ZnSe (zinc selenide) [R3m], under biaxial strain of +1.5% in the (0001) plane by DFT-PBEsol => volume per atom 22.9 Å³/atom [measured: unstrained ZnSe (F-43m): volume 22.76 Å³/atom (diffraction)]
C6H9N3S2 [P21], under biaxial strain of -1.5% in the (001) plane by rVV10 => longest C–neighbour distance in the first coordination sphere 1.687 angstrom, ε⊥ (normal to the (001) plane) 0.061 %
KLiNb2S6 [R3], under biaxial strain of +3% in the (10-10) plane by DFT-HSE06 => calculated lowest direct bandgap 2.092 eV
Mn2SeTe [Cm] by DFT-PBEsol => transverse wave speed cT in a polycrystalline solid 1.273 km/s, θD from the mean sound velocity 145.7 K
Ag4Ru5 [I4/mmm] by PET-OMat-S (machine-learned potential) => E_f 0.19 eV/atom
RhSeBr [P3m1] by DFT (LDA) => frequency of the lowest Γ-point optical mode (negative values denote imaginary frequencies) 135.3 cm-1
Hf3TiSe5Te3 [P3m1] by DFT (LDA) (remark: doubtful: it includes the strain energy of another functional's geometry) => E_f -1.11 eV/atom
Al2Se3S2 [Cm] by MGGAC => electron band mass 0.72 m₀
MgWSe4 [P2/c] by DFT-PBEsol => volume per atom 23.1 Å³/atom
RuNi4Al5 [P4/mmm], -0.75% [001] uniaxial strain by DFT-r2SCAN => density of states within about 0.2 eV of the Fermi energy 0.466 states/eV per atom, E(ε) − E(0) 0.374 meV atom⁻¹, stress along the uniaxial loading direction (positive for tension) -1.055 GPa
CrIrTe [Cmcm], at a pressure of 6 GPa by optB88-vdW => volume per atom 19.0 Å³/atom
Hg4Zn2S3Te3 [P3m1] by DFT (LDA) => calculated electronic band gap 0.00 eV
V2Ta4C3N3 [P3m1] by PET-OMat-S (machine-learned potential) => frequency of the lowest Γ-point optical mode (negative values denote imaginary frequencies) 58.58 cm-1
InAu2Sb [P4/mmm] by DFT-PBEsol => volume per atom 22.4 Å³/atom
PaAsTe [P4/nmm] by r2SCAN-L => density of states within about 0.2 eV of the Fermi energy 1.270 states/eV per atom
Sc3HfZn4 [P4/mmm] by vdW-DF => calculated electronic band gap 0.00 eV
Sc2SeO5 [Aem2] by rVV10 (remark: doubtful) => electron band mass 1.59 m₀
Ta2PtSiGe [I4/m] by PET-OMat-S (machine-learned potential) => volume per atom 15.8 Å³/atom
CsHgTlCl6 [P312] by DFT-HSE06 (remark: doubtful) => hole effective mass (harmonic mean over directions) 4.614 m₀
Ag2Sb2SeS5 [Cm], at a pressure of 1.5 GPa by rMS-RPBEl => calculated electronic band gap 0.00 eV
LiIn5S4Se4 [P-42m], -1% [110] uniaxial strain by PET-OMAD-S (machine-learned potential) => volume per atom 25.9 Å³/atom
Y2CoNi4Si3 [P-4m2] by TASK => net magnetization 0.26 μ_B/atom
Ca3Ag2In [P4/mmm] by DFT-HSE06 => calculated electronic band gap 0.00 eV
In2CN2O2 [P63/mmc] by MACE-MPA-0 (machine-learned potential) => volume per atom 12.9 Å³/atom